Simulation summary

formula; symmetry; system; lab value; method; remark; result
Al1 Ga1 Sb2; P-4m2, tetragonal; +1.2% biaxial strain in the (001) plane; -; DFT-r2SCAN; -; ε⊥ (normal to the (001) plane) -1.120 %
Ag1 Ir2 Ni1; P4/mmm, tetragonal; -; -; DFT-PBEsol; -; "mass density 16.58 g cm⁻³; ⟨dNN⟩ 2.650 Å; unit-cell parameter a 3.747 Å; c-axis lattice parameter 3.929 Å; ⟨dNN⟩ (Ir site, 12-fold coordination) 2.693 Å"
rocksalt CdTe; Fm-3m, cubic; -; CdTe (F-43m): band gap 1.5 eV (bulk); DFT-HSE06; -; calculated bandgap 0.00 eV
Li4 S1 Se1; P4/mmm, tetragonal; -; -; DFT-PBEsol; -; bulk modulus 39 GPa
As1 Ga1; -; +4.5% biaxial strain in the (001) plane; unstrained As1 Ga1 (F-43m): volume 22.59 Å³/atom (diffraction); PET-MAD-S 1.6+D3(BJ) (machine-learned potential); -; volume per atom 23.5 Å³/atom
Ga; Cmce, orthorhombic; -; resistivity 15.2 μΩ cm (298 K); DFT-PBEsol; -; resistivity ρ at 300 K 12.7 μΩ·cm
As1 B1 Ga1 Sb1; R3m, rhombohedral; +1.6% biaxial strain in the (0001) plane; -; HSE06@PBE; -; calculated min. direct gap 1.251 eV
tetragonal PbTiO3; -; -; -; WC; -; calculated min. direct gap 2.348 eV
Ge1 Ru2 Ta1; P4/mmm, tetragonal; -; -; DFT-r2SCAN; doubtful; formation enthalpy -0.30 eV/atom
K1 O2 Y1; R-3m, rhombohedral; -; -; TPSS; -; calculated bandgap 4.23 eV
B1 P1 Se4; I-4, tetragonal; -; -; DFT-PBEsol; -; formation enthalpy -0.08 eV/atom
marcasite FeS2; Pnnm, orthorhombic; -; FeS2 (pyrite, Pa-3): shear modulus 132.5 GPa, Young's modulus 286.8 GPa (298 K, average value), Poisson's ratio 0.137, longitudinal speed of sound 8.4 km/s, transverse speed of sound 5.166 km/s, Debye temperature 645 K (calorimetric); PET-OMAD-S (machine-learned potential); -; "arithmetic mean of the Voigt and Reuss shear moduli 126.5 GPa; Young's modulus (Voigt–Reuss–Hill average) 301.6 GPa; Poisson's ratio (Voigt–Reuss–Hill average) 0.192; polycrystalline P-wave velocity 8.060 km/s; vt (polycrystal) 4.977 km/s; Debye temperature derived from elastic moduli 695.1 K"
C3 Hf1 V1 W1; P3m1, trigonal; -; -; DFT-r2SCAN; -; near-Fermi-level density of states (DOS, window half-width ≈ 0.2 eV) 0.396 states/eV per atom
As1 Au1 Ca1; F-43m, cubic; -; -; DFT-PBEsol; -; "near-Fermi-level density of states (DOS, window half-width ≈ 0.2 eV) 0.058 states/eV per atom; arithmetic mean of the Voigt and Reuss shear moduli 19.34 GPa; Young's modulus (Voigt–Reuss–Hill average) 53.11 GPa; elastic stiffness coefficient c11 96.96 GPa; elastic stiffness coefficient c12 56.33 GPa; elastic stiffness coefficient c44 18.71 GPa"
Al1 In1 N2; P3m1, trigonal; -1.2% biaxial strain in the (10-10) plane; -; DFT-PBEsol; -; "polycrystalline P-wave velocity 7.005 km/s; vt (polycrystal) 3.670 km/s; Debye temperature derived from elastic moduli 523.4 K"
InAl2As2Sb; I-4m2; -; -; DFT-PBE; -; calculated bandgap 0.48 eV
Al2 As1 Ga1 P2; I-4m2, tetragonal; -; -; PBEsol+D3(BJ); doubtful; electron effective mass m* 0.32 mₑ
C15 CaNi2; -; on the lattice of YNi2; unstrained CaNi2 (Fd-3m): band gap 0 eV (a metal, no gap); DFT-PBE; -; calculated bandgap 0.00 eV
NbP2; C2/m; -; -; DFT-PBEsol; -; "arithmetic mean of the Voigt and Reuss shear moduli 110.4 GPa; Young's modulus (Voigt–Reuss–Hill average) 271.4 GPa; Poisson's ratio (Voigt–Reuss–Hill average) 0.229; polycrystalline P-wave velocity 7.558 km/s; vt (polycrystal) 4.483 km/s; Debye temperature derived from elastic moduli 591.6 K"
rock-salt YS; Fm-3m; at 1.5 GPa; YS (Fm-3m) at ambient pressure: volume 20.65 Å³/atom (diffraction); DFT-PBEsol; -; volume per atom 20.0 Å³/atom
Ge1 Ta1 V1; P3m1, trigonal; -; -; PET-MAD-S 1.6 (machine-learned potential); -; "arithmetic mean of the Voigt and Reuss shear moduli 47.99 GPa; Young's modulus (Voigt–Reuss–Hill average) 131.3 GPa; elastic stiffness coefficient c11 223.6 GPa; elastic stiffness coefficient c12 118.4 GPa; elastic stiffness coefficient c13 137.4 GPa; elastic stiffness coefficient c33 277.3 GPa"
C2 Sr1; I4/mmm, tetragonal; on the lattice of CaC2; -; DFT-PBE; -; calculated min. direct gap 2.010 eV
Al1 Ru1; P63/mmc, hexagonal; on the lattice of AlCu; unstrained Al1 Ru1 (Pm-3m): bulk modulus 208 GPa (polycrystal, experimental column of Table 8); DFT-PBEsol; -; bulk modulus 247 GPa
Cd1 Mg1 Se2; R3m, rhombohedral; -; -; DFT-PBE; -; calculated bandgap 1.27 eV
Al2 Cu1 Rh1; P3m1, trigonal; on the lattice of AgCuAl2; -; DFT-PBEsol; doubtful; near-Fermi-level density of states (DOS, window half-width ≈ 0.2 eV) 0.520 states/eV per atom
Ga2 La1; P6/mmm, hexagonal; on the lattice of YGa2; -; optB88-vdW; -; "near-Fermi-level density of states (DOS, window half-width ≈ 0.2 eV) 0.632 states/eV per atom; mean Fermi velocity ⟨vF⟩ 4.213 10⁵ m/s"
B1 ScN; -; +1% uniaxial strain along [001]; -; DFT-PBE; -; "near-Fermi-level density of states (DOS, window half-width ≈ 0.2 eV) 0.019 states/eV per atom; elastic strain energy 1.072 meV per atom; uniaxial stress (tension positive) 3.301 GPa"
NbFeSb; F-43m; -; -; WC; -; volume per atom 17.1 Å³/atom
Se1 Zn1; -; at 2 GPa; Se1 Zn1 (F-43m): band gap 2.7 eV (p-type); GW (G0W0 from PBE); -; calculated min. direct gap 2.531 eV
Ag1 Al3; P-3m1, trigonal; -; -; DFT-PBEsol; -; "near-Fermi-level density of states (DOS, window half-width ≈ 0.2 eV) 0.331 states/eV per atom; mean Fermi velocity ⟨vF⟩ 10.82 10⁵ m/s; Drude plasma energy ħω_p averaged over directions 9.207 eV; Drude ħω_p (ab-plane component) 8.950 eV; unscreened plasma frequency along c 9.700 eV; product of resistivity and electron mean free path, averaged over directions 7.423 10⁻¹⁶ Ω m²"
Nb1 Ru1 Si1; F-43m, cubic; on the lattice of VRuSi; -; DFT-r2SCAN; -; "near-Fermi-level density of states (DOS, window half-width ≈ 0.2 eV) 1.014 states/eV per atom; mean Fermi velocity ⟨vF⟩ 3.774 10⁵ m/s"
Al1 Hf1 N3 Zr1; I4mm, tetragonal; -; -; DFT-PBEsol; -; volume per atom 10.7 Å³/atom